| Formula | Space group | Case | Functional | V/N [Å³ per atom] | expt. |
|---|---|---|---|---|---|
| wurtzite GaP | P63mc | - | SevenNet-l3i5 (machine-learned potential) | 21 | GaP (F-43m): volume = 20.24 Å³/atom (diffraction) |
| La2MnAlO6 | No. 123 | at 12 GPa | CHGNet 0.3.0 (machine-learned potential) | 11 | - |